Simulation summary

InP, +1% biaxial strain in the (110) plane by DFT-r2SCAN → computed smallest direct gap 0.878 eV; vs measured: unstrained InP (zinc-blende, F-43m): band gap 1.29 eV
In4PSb3 (R3m) by DFT-HSE06 → density of states within about 0.2 eV of the Fermi level 0.026 states/eV per atom
A15 Nb3Ga by mBEEF → density of states within about 0.2 eV of the Fermi level 1.384 states/eV per atom
BP (R-3m) by DFT-r2SCAN → lowest optical phonon at the zone centre (negative if imaginary) 212.3 cm⁻¹, mean lattice thermal conductivity at 300 K 361.5 W/(m K), lattice thermal conductivity across the c axis at 300 K 388.8 W/(m K), lattice thermal conductivity along the c axis at 300 K 307.0 W/(m K), mean lattice thermal conductivity at 300 K with a single isotope of each element 398.4 W/(m K); vs measured: BP (F-43m): thermal conductivity 490 W/(m K) (295 K, time-domain thermoreflectance), thermal conductivity 490 W/(m K); BP (cubic, F-43m): thermal conductivity 500 W/(m K) (298 K)
CsBiS2 (R-3m) by PET-OMat-S (machine-learned potential) → volume 31.2 Å³/atom
SrMgHgN2 (I4mm) by DFT (LDA) → volume 16.5 Å³/atom
CdCu3O4 (R3m) by DFT-PBEsol → volume 12.1 Å³/atom
pseudocubic Si3P4 (P-43m) by PET-OMAD-S (machine-learned potential) → volume 18.2 Å³/atom
CdIn4P4S (R3m) by B1WC → computed smallest direct gap 1.258 eV
CaSnSe2 (R-3m) by DFT-PBEsol → lowest optical phonon at the zone centre (negative if imaginary) 67.86 cm⁻¹
Y6Ge3Se2S (C2/m), +0.75% biaxial strain in the (001) plane by DFT-HSE06 → density of states within about 0.4 eV of the Fermi level 0.152 states/eV per atom, energy relative to the unstrained cell 1.121 meV/atom, mean in-plane stress, positive in tension 1.009 GPa
Fe6Co4MnNi (C2/m) by DFT (LDA) (remark: doubtful: it includes the strain energy of another functional's geometry) → formation energy 0.08 eV/atom
K3NaMoWO8 (P3m1), +1% uniaxial strain along [11-20] by r2SCAN+D3(BJ)-ATM → volume 16.8 Å³/atom
NiPt5Fe2 (I4/mmm), -3.6% biaxial strain in the (001) plane, other dimensions held by HISS → computed band gap 0.00 eV
Ge3Se4O2 (P1), +1.2% biaxial strain in the (010) plane by DFT-r2SCAN → static dielectric constant 10.3
BiCuO2 (P6_3/mmc) by DD-RSH-CAM → computed band gap 2.25 eV